DFT results

- actinium oxide Ac₂O₃ in P3̄m1, -2% biaxial strain parallel to (0001): mBJ+SOC calculated smallest direct gap 5.074 eV
- MgPbZn₂Se₂S₂ in Cm: HISS+SOC calculated smallest direct gap 2.881 eV, hole mass (harmonic mean over directions) 0.743 m_e
- C₆H₁₁NO₅ in P1, uniaxial strain ε = +1% along [010]: DFT-LDA calculated smallest direct gap 4.724 eV
- MgBe₃SeTe₃ in R3m: HSE06 hybrid DFT calculated smallest direct gap 3.616 eV
- Ge₂H₆Cl₅SeTa in Cmc2₁: PBEsol0+SOC calculated smallest direct gap 4.146 eV
- cadmium gallium oxide CdGa₂O₄ in R3m: HSE06 hybrid DFT calculated smallest direct gap 2.582 eV, shear modulus (Hill average) 51.35 GPa, Young's modulus (Hill average) 140.4 GPa, elastic constant C11 271.9 GPa, elastic constant C12 135.2 GPa, elastic constant C13 117.6 GPa; vs expt.: CdGa2O4 (Fd-3m): band gap 3.5 eV (powder, diffuse reflectance)
- ordered SnZnSe₀.₅Te₁.₅ in P3m1: DFT-LDA calculated smallest direct gap 0.540 eV
- LuBiC3N6 in R3: DD-RSH-CAM calculated smallest direct gap 4.805 eV, median energy of the optical transitions 7.615 eV
- ordered Al₂Se₂Te₀.₅S₀.₅ in Pmm2, -1.5% biaxial strain parallel to (100): evGW@r²SCAN calculated smallest direct gap 4.051 eV
- CBr₃F in Pnma, at p = 1.5 GPa: GLLB-SC calculated smallest direct gap 5.084 eV
- Ag4C4N4Te3S in Pm, +4.5% biaxial strain in the (001) plane, other dimensions held: GGA-PBEsol calculated smallest direct gap 1.551 eV
- indium copper titanium chloride InCuTiCl₆ in P312, -1.5% biaxial strain parallel to (0001): HSE06 hybrid DFT calculated smallest direct gap 1.523 eV